Simulation summary

With r2SCAN meta-GGA, we obtain for Ru$_5$NiSi$_6$ (#12) an electronic DOS in a window of about ±0.4 eV centered on the Fermi energy of 0.414 states/eV per atom. With optB88-vdW, we obtain for ZrSnPtSe$_3$Te$_3$ (#8) an electronic DOS in a window of about ±0.4 eV centered on the Fermi energy of 0.230 states/eV per atom. Calculations on NaLi5Se6 (R32) with MVS yield an electronic DOS in a window of about ±0.4 eV centered on the Fermi energy of 0.312 states/eV per atom. Calculations on Ru2Cu7Al3 (I-4m2) (+3% biaxial strain in the (001) plane) with r2SCAN meta-GGA yield an electronic DOS in a window of about ±0.4 eV centered on the Fermi energy of 0.393 states/eV per atom, a spin polarisation of the electronic states near the Fermi level of -6.99 %, a maximum atom-resolved spin moment of 0.696 Bohr magnetons, a strain energy per atom of 4.413 meV per atom and an average in-plane stress (tensile positive) of 1.767 GPa. With GGA-PBEsol, we obtain for Ni$_2$Mo$_3$O$_8$ (#186) (-1% uniaxial strain along [0001]) (remark: doubtful: a label or description may not fit the structure that was computed) an electronic DOS in a window of about ±0.4 eV centered on the Fermi energy of 0.413 states/eV per atom, a spin polarisation of the electronic states near the Fermi level of -32.81 %, a maximum atom-resolved spin moment of 1.449 Bohr magnetons, a strain energy per atom of 0.639 meV per atom and a tension-positive uniaxial stress of -1.442 GPa. In the lab, unstrained Ni2Mo3O8 (hexagonal, polar honeycomb M2Mo3O8 type, P63mc) shows an ordered moment of 1.1 μB (single crystal, for Ni, 2 K, single-crystal neutron diffraction). Calculations on VNiAs (#62) (+3% uniaxial strain along [100], other dimensions held) with r2SCAN+SOC yield an electronic DOS in a window of about ±0.4 eV centered on the Fermi energy of 0.622 states/eV per atom. Calculations on Ca2RuO4 (Cmce) (at 8 GPa) with GGA-PBEsol yield an electronic DOS in a window of about ±0.4 eV centered on the Fermi energy of 0.406 states/eV per atom, a spin polarisation of the electronic states near the Fermi level of -6.25 % and a maximum atom-resolved spin moment of 0.691 Bohr magnetons. Experimentally, Ca2RuO4 (Pbca) has an ordered moment of 1.3 μB (for Ru, by neutron diffraction, on a powder). With r2SCAN meta-GGA, we obtain for URuGa5 (P4/mmm) an electronic DOS in a window of about ±0.4 eV centered on the Fermi energy of 0.601 states/eV per atom and a maximum atom-resolved spin moment of 2.311 Bohr magnetons.